Calculated properties

Formula, Space group, System, Functional, Remark, Result, observed
CaPd2Ge2, I4/mmm, -, r²SCAN, -, lattice constant a 4.296 Å; lattice constant c 10.154 Å, "a = 4.322, c = 9.967 Å (ThCr2Si2-type tetragonal, 300 K, powder XRD)"
polar orthorhombic (Pca21) ZrO2 with Si on 3.12% of the cation sites and uncompensated vacancies on 3.12% of the O sites, -, "stress-free, one quasi-random Zr31SiO62 cell", HSE, not checked against measurements, lattice constant a 5.266 Å; lattice constant b 5.040 Å; lattice constant c 5.047 Å, -
wurtzite-type AlN with dysprosium substituted on 33.3% of the cation sites, -, "stress-free, Al32Dy16N48 SQS supercell, one configuration", r²SCAN, not checked against measurements, lattice constant a 3.346 Å; lattice constant c 5.205 Å, -
wurtzite-type AlN with lutetium substituted on 41.7% of the cation sites, -, "stress-free, Al28Lu20N48 SQS supercell, one configuration", r²SCAN, not checked against measurements, lattice constant a 3.371 Å; lattice constant c 5.157 Å, -
wurtzite-type AlN with gallium substituted on 8.33% of the cation sites, -, "stress-free, Al44Ga4N48 SQS supercell, one configuration", HSE, not checked against measurements, lattice constant a 3.111 Å; lattice constant c 4.989 Å, -
polar orthorhombic (Pca21) ZrO2 with uncompensated vacancies on 1.56% of the O sites, -, "(001) film at 0% biaxial strain, Zr32O63 cell", r²SCAN, not checked against measurements, lattice constant a 5.284 Å; lattice constant b 5.073 Å; lattice constant c 5.089 Å, -
rock salt Al0.75Sc0.25N with B on 4.17% of the cation sites, -, "stress-free, one quasi-random Al34Sc12B2N48 cell", LDA, not checked against measurements, lattice constant a 4.141 Å, -
rock salt Zn0.67Mg0.33O with uncompensated vacancies on 2.08% of the O sites, -, "stress-free, Zn32Mg16O47 SQS supercell, one configuration", LDA, not checked against measurements, lattice constant a 4.193 Å, -
Mg-Zr co-doped wurtzite AlN with 8.33% Mg and 8.33% Zr on the cation sites, -, "(0001) thin film under 0% biaxial strain, one quasirandom Al40Mg4Zr4N48 supercell", LDA, not checked against measurements, lattice constant a 3.158 Å; lattice constant c 4.965 Å, -
Mg-Si co-doped wurtzite GaN with 16.7% Mg and 16.7% Si on the cation sites, -, "(0001) thin film under +2% biaxial strain, one quasirandom Ga32Mg8Si8N48 supercell", r2SCAN+rVV10, not checked against measurements, lattice constant a 3.228 Å; lattice constant c 5.068 Å, -
wurtzite-type Al0.75Sc0.25N with lanthanum substituted on 4.17% of the cation sites, -, "stress-free, Al34Sc12La2N48 SQS supercell, one configuration", GGA-PBEsol, not checked against measurements, lattice constant a 3.257 Å; lattice constant c 5.051 Å, -
"La,P-codoped polar orthorhombic Hf0.5Zr0.5O2 (Pca2₁) with 6.25% La and 6.25% P on the cation sites", -, "stress-free, Hf14Zr14La2P2O64 SQS supercell, one configuration", LDA, not checked against measurements; the polar phase is strongly distorted; a more distorted form of the stress-free polar phase is lower, lattice constant a 5.235 Å; lattice constant b 5.031 Å; lattice constant c 5.067 Å, -
"polar orthorhombic Hf0.5Zr0.5O2 whose cation sites are 6.25% La and 3.12% Ge, with 1.56% of the O sites vacant to compensate", -, "stress-free, Zr15Hf14La2GeO63 SQS supercell, one configuration", r2SCAN+rVV10, not checked against measurements, lattice constant a 5.285 Å; lattice constant b 5.087 Å; lattice constant c 5.114 Å, -
CaPb, P4/mmm, -, GGA-PBEsol, the lattice has imaginary phonons at 295 K in one or more functionals, lattice constant a 3.544 Å; lattice constant c 4.555 Å, -
rock salt AlN with Zn on 25% of the cation sites and Si on 25% of the cation sites, -, "stress-free, one quasi-random Al24Zn12Si12N48 cell", LDA, not checked against measurements, lattice constant a 4.042 Å, -
polar orthorhombic (Pca21) Hf0.5Zr0.5O2 with Y on 6.25% of the cation sites and F on 3.12% of the anion sites, -, "stress-free, Hf15Zr15Y2O62F2 SQS supercell, one configuration", r2SCAN+rVV10, not checked against measurements, lattice constant a 5.267 Å; lattice constant b 5.058 Å; lattice constant c 5.088 Å, -